Calculated properties

PET-OMat-S (machine-learned potential) predicts that orthorhombic PdCoGeSi (space group Pmn2₁) has a Voigt–Reuss–Hill shear modulus of 61.90 GPa and an isotropic Young's modulus in the Voigt–Reuss–Hill (VRH) scheme of 163.8 GPa.
PET-OMAD-S (machine-learned potential) predicts that rhombohedral In₂Al₂AsSb₃ (space group R3m) has a Voigt–Reuss–Hill shear modulus of 22.53 GPa, an isotropic Young's modulus in the Voigt–Reuss–Hill (VRH) scheme of 58.42 GPa, an elastic constant C11 of 79.79 GPa, an elastic constant C12 of 30.98 GPa, an elastic constant C13 of 28.99 GPa and an elastic constant C33 of 93.51 GPa.
DFT-PBEsol gives tetragonal HfMoN₂F₂ (space group P-4m2) a Voigt–Reuss–Hill shear modulus of 85.34 GPa, an isotropic Young's modulus in the Voigt–Reuss–Hill (VRH) scheme of 228.3 GPa, an elastic constant C11 of 357.5 GPa, an elastic constant C12 of 240.3 GPa, an elastic constant C13 of 116.6 GPa and an elastic constant C33 of 451.1 GPa.
PET-MAD-S 1.6 (machine-learned potential) gives MoSeTe (space group Pmn21) a Voigt–Reuss–Hill shear modulus of 69.19 GPa, an isotropic Young's modulus in the Voigt–Reuss–Hill (VRH) scheme of 167.0 GPa, a Poisson's ratio (Hill) of 0.207, a longitudinal sound velocity vl (polycrystalline) of 4.930 km s⁻¹, an isotropic aggregate VS of 2.997 km s⁻¹ and an elastic-constant Debye temperature TD of 353.2 K.
PET-OMat-S (machine-learned potential) gives orthorhombic V₂TaNbO₈ (space group Imm2) a Voigt–Reuss–Hill shear modulus of 82.25 GPa, an isotropic Young's modulus in the Voigt–Reuss–Hill (VRH) scheme of 217.1 GPa, a Poisson's ratio (Hill) of 0.320, a longitudinal sound velocity vl (polycrystalline) of 7.188 km s⁻¹, an isotropic aggregate VS of 3.698 km s⁻¹ and an elastic-constant Debye temperature TD of 544.8 K.
MACE-MPA-0 (machine-learned potential) predicts that monoclinic MgCo₅O₆ (space group Cm) has a Voigt–Reuss–Hill shear modulus of 52.55 GPa, an isotropic Young's modulus in the Voigt–Reuss–Hill (VRH) scheme of 141.6 GPa, a Poisson's ratio (Hill) of 0.347, a longitudinal sound velocity vl (polycrystalline) of 6.943 km s⁻¹, an isotropic aggregate VS of 3.363 km s⁻¹ and an elastic-constant Debye temperature TD of 486.7 K.
r²SCAN+D3(BJ)+SOC gives B1 silver bromide (started as P21/m) a Voigt–Reuss–Hill shear modulus of 10.65 GPa, an isotropic Young's modulus in the Voigt–Reuss–Hill (VRH) scheme of 29.81 GPa, an elastic constant C11 of 75.02 GPa, an elastic constant C12 of 36.16 GPa, an elastic constant C44 of 6.95 GPa and a relative energy (rocksalt phase = 0) of 0.03 meV/atom. When it is measured, the shear modulus is 8.8 GPa, the Young's modulus is 24.7 GPa, the C11 is 56.3 GPa (bromyrite, single crystal, 299 K), the C12 is 32.8 GPa (rock salt, single crystal) and the C44 is 7.28 GPa (rock salt, single crystal).
PBE+U gives zinc-blende MgSe (space group F-43m) a Voigt–Reuss–Hill shear modulus of 16.32 GPa, an isotropic Young's modulus in the Voigt–Reuss–Hill (VRH) scheme of 43.72 GPa, an elastic constant C11 of 57.80 GPa, an elastic constant C12 of 39.18 GPa and an elastic constant C44 of 23.76 GPa.
rigid-ion Morse (force field) gives orthorhombic SnSiO₄ (space group Imm2) a Voigt–Reuss–Hill shear modulus of 16.56 GPa and an isotropic Young's modulus in the Voigt–Reuss–Hill (VRH) scheme of 46.62 GPa.
PET-OMat-S (machine-learned potential) gives ZrTi2Mo2N5 (space group C2/m) a Voigt–Reuss–Hill shear modulus of 91.10 GPa, an isotropic Young's modulus in the Voigt–Reuss–Hill (VRH) scheme of 245.0 GPa, a Poisson's ratio (Hill) of 0.345, a longitudinal sound velocity vl (polycrystalline) of 7.325 km s⁻¹, an isotropic aggregate VS of 3.564 km s⁻¹ and an elastic-constant Debye temperature TD of 546.3 K.
MACE-MPA-0 (machine-learned potential) gives TiZr2S6 (space group Immm) (remark: doubtful: it relaxed to a cell whose proportions differ from the given one's by over 8%) a Voigt–Reuss–Hill shear modulus of 14.69 GPa and an isotropic Young's modulus in the Voigt–Reuss–Hill (VRH) scheme of 42.08 GPa.
MACE-MPA-0 (machine-learned potential) predicts that Sn2GeSiO8 (space group Cmm2) has a Voigt–Reuss–Hill shear modulus of 115.8 GPa and an isotropic Young's modulus in the Voigt–Reuss–Hill (VRH) scheme of 291.1 GPa.
rigid-ion Morse (force field) gives monoclinic MgZnO₂ (space group Cm) a Voigt–Reuss–Hill shear modulus of 34.29 GPa and an isotropic Young's modulus in the Voigt–Reuss–Hill (VRH) scheme of 94.77 GPa.
PET-MAD-S 1.6 (machine-learned potential) predicts that trigonal InAlPSb (space group P3m1) has a Voigt–Reuss–Hill shear modulus of 27.89 GPa, an isotropic Young's modulus in the Voigt–Reuss–Hill (VRH) scheme of 71.94 GPa, an elastic constant C11 of 97.54 GPa, an elastic constant C12 of 41.69 GPa, an elastic constant C13 of 28.66 GPa and an elastic constant C33 of 120.6 GPa.
DFT-PBE predicts that tetragonal Tl₂BrCl (space group P4/mmm) has a Voigt–Reuss–Hill shear modulus of 8.14 GPa, an isotropic Young's modulus in the Voigt–Reuss–Hill (VRH) scheme of 21.63 GPa, an elastic constant C11 of 31.13 GPa, an elastic constant C12 of 19.41 GPa and an elastic constant C13 of 12.45 GPa.
PET-MAD-S 1.6 (machine-learned potential) predicts that Ta2V3CN4 (space group I4/mmm) has a Voigt–Reuss–Hill shear modulus of 142.5 GPa, an isotropic Young's modulus in the Voigt–Reuss–Hill (VRH) scheme of 364.6 GPa, an elastic constant C11 of 454.9 GPa, an elastic constant C12 of 283.5 GPa, an elastic constant C13 of 108.8 GPa and an elastic constant C33 of 570.5 GPa.
DFT-PBEsol predicts that rhombohedral Pb₂HfTiO₆ (space group R3m) (remark: doubtful) has a Voigt–Reuss–Hill shear modulus of 50.49 GPa and an isotropic Young's modulus in the Voigt–Reuss–Hill (VRH) scheme of 135.6 GPa.
SevenNet-l3i5 (machine-learned potential) gives orthorhombic CdPbH₃F₃ (space group Pmmm) a Voigt–Reuss–Hill shear modulus of 11.21 GPa and an isotropic Young's modulus in the Voigt–Reuss–Hill (VRH) scheme of 29.94 GPa.
PET-OMat-S (machine-learned potential) gives cubic sodium sulfide a Voigt–Reuss–Hill shear modulus of 14.43 GPa, an isotropic Young's modulus in the Voigt–Reuss–Hill (VRH) scheme of 37.30 GPa, an elastic constant C11 of 50.56 GPa, an elastic constant C12 of 19.65 GPa and an elastic constant C44 of 13.78 GPa. In the lab, Na2S (Fm-3m) shows a C11 of 81.4 GPa (antifluorite), a C12 of 33.4 GPa (antifluorite) and a C44 of 21.3 GPa (antifluorite).
MACE-MPA-0+D3(BJ) (machine-learned potential) gives rhombohedral Sc₂Se₃ (scandium(III) selenide) (space group R-3m) a Voigt–Reuss–Hill shear modulus of 23.85 GPa, an isotropic Young's modulus in the Voigt–Reuss–Hill (VRH) scheme of 57.86 GPa, an elastic constant C11 of 101.1 GPa, an elastic constant C12 of 20.00 GPa, an elastic constant C13 of 5.68 GPa and an elastic constant C33 of 55.18 GPa.
PET-OMat-S (machine-learned potential) gives HfMoN2 (space group P-3m1) (P-3m1 order with 8% unlike pairs) a Voigt–Reuss–Hill shear modulus of 142.3 GPa, an isotropic Young's modulus in the Voigt–Reuss–Hill (VRH) scheme of 363.8 GPa, a highest phonon frequency at q = 0 for the cell used in the calculation of 502.0 1/cm, an energy relative to the ordered P3m1 structure of 1.932 meV/atom, a Poisson's ratio (Hill) of 0.278 and a longitudinal sound velocity vl (polycrystalline) of 6.391 km s⁻¹.
PET-OMat-S (machine-learned potential) gives zinc-blende GaBi (space group F-43m) a Voigt–Reuss–Hill shear modulus of 18.56 GPa, an isotropic Young's modulus in the Voigt–Reuss–Hill (VRH) scheme of 47.45 GPa, an elastic constant C11 of 52.40 GPa, an elastic constant C12 of 27.33 GPa, an elastic constant C44 of 24.15 GPa and a Poisson's ratio (Hill) of 0.278.
rVV10 predicts that 2H-tungsten diselenide has a Voigt–Reuss–Hill shear modulus of 33.87 GPa, an isotropic Young's modulus in the Voigt–Reuss–Hill (VRH) scheme of 83.35 GPa, an elastic constant C11 of 176.1 GPa, an elastic constant C12 of 37.74 GPa and an elastic constant C13 of 14.04 GPa. In experiments on WSe2 (P63/mmc), the Young's modulus is 258.6 GPa (monolayer).
PET-OMat-S (machine-learned potential) predicts that tetragonal NbWNiSi₆ (space group I4mm) has a Voigt–Reuss–Hill shear modulus of 79.95 GPa, an isotropic Young's modulus in the Voigt–Reuss–Hill (VRH) scheme of 208.3 GPa, an elastic constant C11 of 280.1 GPa, an elastic constant C12 of 129.0 GPa, an elastic constant C13 of 85.69 GPa and an elastic constant C33 of 436.9 GPa.
SevenNet-l3i5 (machine-learned potential) gives tetragonal InLiO (space group P4/mmm) a Voigt–Reuss–Hill shear modulus of 51.64 GPa, an isotropic Young's modulus in the Voigt–Reuss–Hill (VRH) scheme of 128.8 GPa, an elastic constant C11 of 174.4 GPa, an elastic constant C12 of 20.92 GPa, an elastic constant C13 of 25.68 GPa and an elastic constant C33 of 295.3 GPa.
MACE-MPA-0 (machine-learned potential) gives tetragonal Hf₅WN₆ (space group P4/mmm) a Voigt–Reuss–Hill shear modulus of 114.6 GPa, an isotropic Young's modulus in the Voigt–Reuss–Hill (VRH) scheme of 305.2 GPa, an elastic constant C11 of 480.5 GPa, an elastic constant C12 of 251.4 GPa, an elastic constant C13 of 182.9 GPa and an elastic constant C33 of 519.2 GPa.
DFT-PBE gives trigonal In₂ScAlN₄ (space group P3m1) (on the lattice of In2GaAlN4) a Voigt–Reuss–Hill shear modulus of 53.39 GPa, an isotropic Young's modulus in the Voigt–Reuss–Hill (VRH) scheme of 145.2 GPa, an elastic constant C11 of 253.6 GPa, an elastic constant C12 of 134.5 GPa and an elastic constant C13 of 126.8 GPa.
PET-OMat-S (machine-learned potential) gives orthorhombic PdNiSn₂ (space group Pmn2₁) a Voigt–Reuss–Hill shear modulus of 29.90 GPa and an isotropic Young's modulus in the Voigt–Reuss–Hill (VRH) scheme of 81.49 GPa.
PET-OMat-S (machine-learned potential) predicts that Mn2FeNi3 (space group Pmmm) has a Voigt–Reuss–Hill shear modulus of 62.22 GPa and an isotropic Young's modulus in the Voigt–Reuss–Hill (VRH) scheme of 162.3 GPa.
MACE-MPA-0 (machine-learned potential) gives cubic Ba₂CrReO₆ (space group Fm-3m) a Voigt–Reuss–Hill shear modulus of 65.15 GPa, an isotropic Young's modulus in the Voigt–Reuss–Hill (VRH) scheme of 164.6 GPa, an elastic constant C11 of 178.7 GPa, an elastic constant C12 of 84.03 GPa and an elastic constant C44 of 80.71 GPa.
PET-OMat-S (machine-learned potential) predicts that cubic EuTe (europium telluride) (space group Fm-3m) has a Voigt–Reuss–Hill shear modulus of 22.35 GPa, an isotropic Young's modulus in the Voigt–Reuss–Hill (VRH) scheme of 55.29 GPa, an elastic constant C11 of 89.01 GPa, an elastic constant C12 of 8.02 GPa, an elastic constant C44 of 14.68 GPa and a Poisson's ratio (Hill) of 0.237. When it is measured, the C11 is 93.6 GPa (single crystal, 77.6 K, ultrasonic velocities), the C12 is 6.7 GPa (77.6 K) and the C44 is 16.3 GPa (77.6 K).
SevenNet-0+D3(BJ) (machine-learned potential) gives orthorhombic HfGeSi₂O₈ (space group Cmm2) a Voigt–Reuss–Hill shear modulus of 132.4 GPa and an isotropic Young's modulus in the Voigt–Reuss–Hill (VRH) scheme of 338.0 GPa.